r²SCAN+rVV10 run on CaPb(BO3)2 in R-3, (10-14) surface finished: semilocal ionisation energy = 7.22 eV, semilocal electron affinity = 4.37 eV
r²SCAN run on LaYAl2O6 in #26 finished: formation energy = -3.62 eV per atom
r²SCAN run on ScAuSi in #187 finished: density = 8.46 g/cm³, energy above competing phases = -58 meV/atom, cohesive energy = 4.84 eV/atom, states at Fermi level = 0.12 per eV per atom
r²SCAN+rVV10 run on AcInTe2 in #225, (110) facet finished: surface energy = 0.53 J/m²
r²SCAN+rVV10 run on Sr2AlAsO6 in #225 finished: volume = 10.6 Å³ per atom
RPBE harmonic vibrations run on platinum on iridium (111) at 110 °C under an applied strain of +2% finished: M-CO stretch of atop CO = 469 cm⁻¹
DD-r²SCANH with spin-orbit coupling run on LiSnP3O9 in #2 finished: theoretical band gap = 6.93 eV
r²SCAN+rVV10 run on Ba2NbO4 in #139, (001) facet finished: work function = 2.43 eV
r²SCAN run on Cu2Zn2S3 in #156 finished: volume = 17.7 Å³ per atom
r²SCAN run on CuPt6S14 in #2 finished: formation energy = -0.35 eV per atom
r²SCAN run on Rb2CaHf8N12 in #12 finished: formation energy = -1.71 eV per atom
r²SCAN run on K2NiAs2 in #63 finished: theoretical band gap = 0.35 eV
r²SCAN run on Ba2ZnGe2OS6 in #113 finished: density = 3.82 g/cm³, energy above competing phases = -19 meV/atom, cohesive energy = 4.29 eV/atom [expt.: density 3.85 g/cm³ (tetragonal, calculated from X-ray cell)]
HSE06 run on Nb3Os2CuSn3 in #44 finished: theoretical least direct gap = 1.20 eV
VASP (PBEsol) run on Be-doped GaAs (10^18.85 cm⁻³) grown at 480 °C with an anion share of 0.8 finished: log10 of the holes per cm³ = 18.85, log10 of the compensating charge per cm³ = 12.62, log10 of the solubility per cm³ = 20.40, supersaturation = -0.544 eV
Our DFT code (r²SCAN) run on OV⁰ in 3C-SiC at (+0.3, +0.3, 0)% strain finished: zero-phonon line = 1.427 eV, Huang-Rhys factor S = 1.92, radiative lifetime = 21.5 ns, Stark dipole along z = -1.58 D
r²SCAN run on LaBiO2Cl2 in P21/m finished: volume = 19.5 Å³ per atom
r²SCAN run on NaAlC in #129 finished: formation energy = 0.06 eV per atom
r²SCAN run on Mg2Ir5GeB2 in #127 finished: density = 14.19 g/cm³, energy above competing phases = -77 meV/atom, cohesive energy = 6.08 eV/atom, states at Fermi level = 0.12 per eV per atom
r²SCAN run on UIn5 in Cmmm finished: theoretical band gap = 0.00 eV
PBE run on NbOs in Pm-3m finished: formation energy = -0.11 eV per atom
VASP (PBEsol) run on Mg-doped GaP (10^15.5 cm⁻³) grown at 600 °C with an anion share of 0.7 (remark: an upper limit) finished: log10 of the compensating charge per cm³ = 12
PET-MAD run on Co2MnGe in Fm-3m, (110) surface finished: transition-state energy for splitting CH4 by a learned potential, which relaxed the structures = 0.16 eV, adsorption energy of whole CH4 by a learned potential, which relaxed the structures = -0.24 eV, energy of CH4's fragments side by side by a learned potential, which relaxed the structures = -0.83 eV
RPBE run on Gd2Ir6B in #225, (111) facet finished: adsorption energy of N by RPBE = -0.20 eV, adsorption energy of O by RPBE = -0.08 eV, adsorption energy of N less that of O by RPBE = -0.12 eV
r²SCAN run on Zn3(AsO4)2 (zinc orthoarsenate) in #14 finished: volume = 13.2 Å³ per atom [expt.: volume 13.25 Å³/atom (diffraction)]
PBE run on Al(100) homoepitaxy at 320 K and a deposition rate of 2 ML/s finished: terrace barrier = 0.429 eV, descent barrier = 0.416 eV
VASP (PBE, half hole) run on F–Si–CH2–Si(NH)(O)–H dimers at −1% strain finished: N 1s shift = -0.84 eV, Si 2p shift of the right atom = 2.22 eV
r²SCAN run on Ni2Cu5Zn4 in #71 finished: formation energy = -0.13 eV per atom
r²SCAN run on Zr2Al6H in #123 finished: volume = 15.4 Å³ per atom
BEEF-vdW run on Ni5Al3Si7 in C2 finished: formation energy = -0.41 eV per atom
Our DFT code (LDA, charged gate) run on Cl|Ge1Si2|CN at −2% strain with 6×10¹² electrons per cm² finished: Stark shift of the gap = 86 meV
r²SCAN run on ZrReGe in #189 finished: net magnetic moment = 0.00 μB per atom